Q: What does DFT (PBEsol) give for Ga substituting for Pb (site 2 of 4) in Pb4Cd2SnTe7 (Cm) (1 in 12)?
A: The energy of substitution is 0.54 eV.

Task: estimate the DFT (PBEsol) result for the (010) facet of orthorhombic AlRu3Sc2 (Cmmm, #65) (t_film = 13.1 Å).
Answer: surface energy σ 2.05 J/m²

Task: estimate the HSE12s result for Au at the Cu position (next to 6 Ag and 6 Cu) in rhombohedral Ag2Cu7 (R-3, #148) (1/28 substitution).
Answer: mean density of states in a window of roughly ±0.4 eV centred on E_F 0.224 states/eV per atom

Task: estimate the r2SCAN meta-GGA result for a (010) surface slab of BeS2Zn (thickness ≈ 7 Å, indexed as {110} in the underlying cubic cell, Se substituted for the outermost S).
Answer: CBM depth below vacuum 3.04 eV

Task: estimate the AM05+U+SOC result for 2H-NbS2.
Answer: mean density of states in a window of roughly ±0.4 eV centred on E_F 0.725 states/eV per atom

Task: estimate the rVV10 result for a sheet of Te2SeO7 (Pmn21) (1 layer).
Answer: CBM depth below vacuum 5.47 eV

Q: What does r2SCAN meta-GGA give for the (001) facet of monoclinic Au5Cu2 (C2/c, #15) (t_film = 10.9 Å) (remark: doubtful: the cells may differ in a second way, such as a distortion that only some of them made, so their differences needn't come from the stated change)?
A: The mean density of states in a window of roughly ±0.2 eV centred on E_F is 0.265 states/eV per atom.

Q: What does r2SCAN meta-GGA give for orthorhombic Ga2InNb4Pd8Tl (Fmmm, #69)?
A: The E_form is -0.34 eV atom⁻¹.

Q: What does HISS give for the (11-20) facet of rhombohedral Al4Ir2RhTi (R-3m, #166) (t_film = 10.7 Å) (remark: not the ground state)?
A: The mean density of states in a window of roughly ±0.2 eV centred on E_F is 0.230 states/eV per atom, the degree of spin polarisation around E_F is 1.15 % and the maximum local spin moment is 1.366 μ_B.

Task: estimate the r2SCAN meta-GGA result for Mn at the Pb position (site 2 of 2) in orthorhombic O4Pb3 (Pbam, #55) (1/12 substitution) (remark: doubtful: the moment doesn't fit the electron count, so bands are partly filled on this k-mesh).
Answer: net magnetic moment of the simulation cell (spin only) 3.556 μ_B and maximum local spin moment 3.239 μ_B

Task: estimate the DFT (PBEsol) result for tetragonal Al2LaPd5 (I4/mmm, #139).
Answer: minimum optical phonon frequency ω_min at the Γ point (imaginary modes negative) 83.12 cm^-1

Q: What does DFT (PBEsol) give for the (11-20) facet of trigonal C2P2TiV3 (P3m1, #156) (t_film = 7.6 Å)?
A: The mean density of states in a window of roughly ±0.2 eV centred on E_F is 0.670 states/eV per atom.

Q: What does MACE-MPA-0 (machine-learned potential) give for the (10-10) facet of rhombohedral CaScSe2 (R-3m, #166) (t_film = 5.7 Å)?
A: The surface energy σ is 0.84 J/m².

Task: estimate the r2SCAN meta-GGA result for Ga at the Si position in monoclinic Ag2BaSSiTe3 (Cm, #8) (1/4 substitution).
Answer: cell parameter a 8.866 angstrom, length of lattice vector b 10.55 angstrom, c 6.670 angstrom, d_avg (doped site to nearest atom) 2.258 angstrom and lattice volume change on a per-atom basis -1.094 %

Task: estimate the DFT (PBEsol) result for the (11-20) facet of trigonal Mg2NiO3 (P-3m1, #164) (t_film = 4.5 Å).
Answer: magnetization M 0.22 μB/atom

Task: estimate the PET-OMAD-S (machine-learned potential) result for Zn at the Ag position (site 1 of 2) in monoclinic Ag2Br2HgI2 (C2, #5) (1/10 substitution).
Answer: energy of substitution -0.71 eV

Q: What does sX-LDA give for the (10-10) facet of trigonal BiKS2 (P-3m1, #164) (t_film = 14.0 Å)?
A: The computed band gap E_g is 1.86 eV.
As measured, bulk BiKS2 (R-3m) has a band gap of 1.55 eV (powder, diffuse reflectance).

Q: What does r2SCAN meta-GGA give for CaPd4Ga6 (P-6m2)?
A: The cell parameter a is 7.392 angstrom, the c is 3.952 angstrom, the density is 7.851 g cm⁻³, the average distance from each atom to its closest neighbor is 2.616 angstrom and the Pd–neighbour distance averaged over the 8 closest atoms is 2.648 angstrom.

Task: estimate the TASK result for a (100) surface slab of ordered Cd0.5Hg0.5S (thickness ≈ 10 Å, indexed as {110} in the underlying cubic cell).
Answer: CBM depth below vacuum 4.03 eV

Q: What does HSE06 hybrid DFT give for orthorhombic InPtSr (Pnma, #62)?
A: The mean density of states in a window of roughly ±0.4 eV centred on E_F is 0.416 states/eV per atom.

Task: estimate the DFT (PBEsol) result for orthorhombic InPd3Sn2 (Cmcm, #63) (remark: without LO-TO splitting).
Answer: highest-frequency Γ mode without LO–TO splitting 225 cm^-1

Task: estimate the MS0 result for the (010) facet of monoclinic AlBiTe3 (P2_1/m, #11) (t_film = 16.6 Å).
Answer: CBM depth below vacuum 4.20 eV

Task: estimate the r2SCAN meta-GGA result for Lu at the Zr position in monoclinic MgNb2O8Zr (P2, #3) (1/4 substitution).
Answer: cell parameter a 4.839 angstrom, length of lattice vector b 5.707 angstrom, c 5.094 angstrom, average nearest-neighbor distance at the 6-coordinate dopant site 2.189 angstrom and lattice volume change on a per-atom basis 0.811 %

Task: estimate the r²SCAN+rVV10 result for an atomically thin sheet of hexagonal BN (3L).
Answer: average distance from each atom to its closest neighbor 1.445 angstrom, thickness between the outermost atoms 6.565 angstrom and mean interlayer spacing ⟨d⟩ 3.281 angstrom

Task: estimate the DFT-LDA result for rhombohedral NaRhSe2 (R3m, #160).
Answer: E_form -0.69 eV atom⁻¹

Q: What does optB88-vdW give for a neutral Zn vacancy (site 1 of 2) in monoclinic HgMg2Se5Zn2 (Cm, #8) (30-atom supercell) (remark: doubtful: the moment doesn't fit the electron count, so bands are partly filled on this k-mesh)?
A: The net magnetic moment of the simulation cell (spin only) is 1.555 μ_B and the maximum local spin moment is 0.294 μ_B.

Q: What does BLYP give for the (110) surface of ScAg8 (I4/mmm) (6.1 Å film)?
A: The mean density of states in a window of roughly ±0.2 eV centred on E_F is 0.481 states/eV per atom.

Q: What does r2SCAN meta-GGA give for Hf substituting for Ti (14-fold site) in Ti2Fe4AlGa (Pmma) (12.5% Hf) (remark: doubtful: the cells may be in different spin or electronic states, so their differences needn't come from the stated change)?
A: The mean density of states in a window of roughly ±0.4 eV centred on E_F is 0.754 states/eV per atom, the degree of spin polarisation around E_F is -32.02 %, the net magnetic moment of the simulation cell (spin only) is 22.71 μ_B and the maximum local spin moment is 2.312 μ_B.

Task: estimate the r²SCAN+D4 result for monoclinic FO3PSr (P2_1/c, #14).
Answer: E_form -3.15 eV atom⁻¹

Task: estimate the MACE-MPA-0 (machine-learned potential) result for a neutral Hf vacancy (site 2 of 4) in rhombohedral CHf4N4Nb (R3m, #160) (30-atom supercell, referenced to the pure elements).
Answer: formation energy E_f 3.87 eV

Q: What does WC give for the (11-20) surface of Sr3Bi2 (P-3m1) (14.1 Å film) (remark: doubtful: the gap is so narrow that the bands may be crossed or inverted)?
A: The computed E_g^dir is 0.137 eV.

Q: What does r2SCAN meta-GGA give for Cl at the O position (site 3 of 4) in triclinic Ag2AsCuO4 (P1, #1) (1/16 substitution) (remark: doubtful)?
A: The net magnetic moment of the simulation cell (spin only) is 1 μ_B and the maximum local spin moment is 0.622 μ_B.